DFT results

* monoclinic ZnSiO<sub>3</sub> (space group C2/m): MACE-MPA-0+D3(BJ) (machine-learned potential) cell volume per atom 10.3 Å³/atom; vs experimental value: ZnSiO3 (C2/c): volume 11.05 Å³/atom (diffraction)
* rhombohedral Li<sub>5</sub>Sn<sub>2</sub>(0001) (space group R-3m), 19.8 Å thin film: PBE+SOC density of states within about 0.2 eV of the Fermi energy 0.354 states/eV per atom